First-principles data

PBE0 run on CuCd(SeO3)2 [P21/c] finished: calculated min. direct gap = 4.79 eV
HSEsol run on BiPS₄ [Ibca] finished: calculated min. direct gap = 2.24 eV
HSEsol run on EuCd₂P₂ [P3̄m1] finished: calculated min. direct gap = 0.92 eV; vs experimental value: band gap = 1.23 eV (4 K, infrared transmission edge)
HSEsol run on β-Bi₂Mo₂O₉ finished: calculated min. direct gap = 3.83 eV; vs experimental value: optical gap = 2.7 eV (direct transition assumed, diffuse reflectance Tauc plot)
hybrid DFT (HSE06) run on Ag2In2GeSe6 [Cc] finished: calculated min. direct gap = 1.48 eV; vs experimental value: optical gap = 1.55 eV (single crystal, 300 K, at fixed absorption level 300 cm-1, optical transmission)
MS2 run on powellite (CaMoO₄) finished: calculated min. direct gap = 3.68 eV; vs experimental value: band gap = 4.5 eV (tetragonal scheelite, single crystal, optical absorption)
mBJ run on zinc-blende BeS [F-43m], on the r2SCAN structure finished: calculated min. direct gap = 6.52 eV
hybrid DFT (HSE06) run on InVO₄-III finished: calculated min. direct gap = 4.83 eV
DD-r²SCANH with spin-orbit coupling run on tetragonal BiOI, structure relaxed with r2SCAN+rVV10 finished: calculated min. direct gap = 2.29 eV; vs experimental value: smallest direct gap = 1.94 eV (298 K, optical absorption)
G₀W₀@r²SCAN run on NaInO₂ [R3̄m], single point on the r2SCAN geometry finished: calculated min. direct gap = 4.34 eV; vs experimental value: band gap = 3.9 eV (rhombohedral delafossite, powder, diffuse reflectance spectroscopy)
DD-r²SCANH run on 2-MnP₄, single point on the r2SCAN geometry finished: calculated min. direct gap = 1.13 eV; vs experimental value: MnP4 (monoclinic 8-layer (8L), C2/c): band gap = 0.28 eV (single crystal, thermal gap, twice the resistivity activation energy, resistivity vs temperature)
B3LYP run on CsBi₄Te₆ [C2/m], structure relaxed with r2SCAN+rVV10 (remark: it relaxed far from the starting structure) finished: calculated min. direct gap = 1.11 eV; vs experimental value: band gap = 0.08 eV (approximate)